First-principles data

1. Rb2InAsCl6 [Fm-3m]: hybrid DFT (HSE06) calculated least direct gap 0.22 eV
2. Li5Yb2BiSb2 [I4mm]: r2SCAN+rVV10 net magnetic moment 0.00 μB/atom
3. Rb2Ni4O8(CO3) [P3m1]: r2SCAN+rVV10 density 3.66 g/cm³, cohesive energy 4.62 eV/atom, states at Fermi level 0.27 per eV per atom
4. lutetium oxyfluoride [Imma]: DFT (r2SCAN) volume 16.5 Å³/atom
5. Hf5Ir13Cu2 [P4/mmm]: DFT-PBE net magnetic moment 0.00 μB/atom
6. Zr5Pd2Au8Zn5 [I4/mmm]: DFT-PBE formation energy -0.52 eV/atom
7. TmMg5Tl3 [I4mm]: DFT (r2SCAN) density 7.10 g/cm³, energy above competing phases 70 meV/atom, states at Fermi level 0.39 per eV per atom
8. CsVS2 [P-1]: r2SCAN+rVV10 density 3.45 g/cm³, energy above competing phases 57 meV/atom, cohesive energy 4.32 eV/atom
9. RbCdBi [P6_3/mmc]: DFT (r2SCAN) formation energy -0.42 eV/atom
10. CsTiCl4 [Cmcm]: r2SCAN+U+rVV10 volume 30.8 Å³/atom
11. Cs4Si5 [I4]: hybrid DFT (HSE06) calculated band gap 1.53 eV
12. Ca2LaH7 [P3m1]: DFT (r2SCAN) formation energy -0.65 eV/atom
13. GdPt9 [R-3m]: DFT-PBE bulk modulus 195 GPa
14. LiCoP3O9 [P21], element: Li: r2SCAN+U mean binding energy of the Li 5.71 eV per atom, mean voltage for removing all the Li 5.71 V, swelling with the Li, against the emptied crystal 2.3 %, energy above rivals with all the Li removed 64 meV per atom, mean voltage of taking out all its Li 5.71 V
15. LiScTiO4 [P2/c]: DFT (r2SCAN) density 3.55 g/cm³, cohesive energy 6.38 eV/atom
16. Co4Cr16O39 [Pmm2]: r2SCAN+U density 5.01 g/cm³, energy above competing phases 72 meV/atom, states at Fermi level 0.15 per eV per atom
17. Rh8Cd5Sn3 [Pm-3m]: DFT (r2SCAN) density 11.11 g/cm³, energy above competing phases -44 meV/atom, cohesive energy 4.03 eV/atom, states at Fermi level 0.20 per eV per atom
18. NaAgBi2Te4 [Imma]: r2SCAN+rVV10 net magnetic moment 0.00 μB/atom
19. lithium carbonate [Cmc2_1]: DFT (r2SCAN) electronic permittivity by r2SCAN 2.40
20. sulfuric anhydride [Ama2]: hybrid DFT (HSE06) calculated least direct gap 6.66 eV
21. La3PrFe4O12 [Pm]: r2SCAN linear response, Monte Carlo Néel temperature by linear response 658 K
22. BaCoTeO6 [P6_322]: r2SCAN+U density 5.39 g/cm³, energy above competing phases 0 meV/atom
23. KCu3S2 [P-3m1]: r2SCAN+rVV10 volume 22.3 Å³/atom; vs expt.: KCu3S2 (C2/m): volume = 18.23 Å³/atom (diffraction)
24. Na2Hf2Bi2O [I4/mmm]: DFT (r2SCAN) net magnetic moment 0.00 μB/atom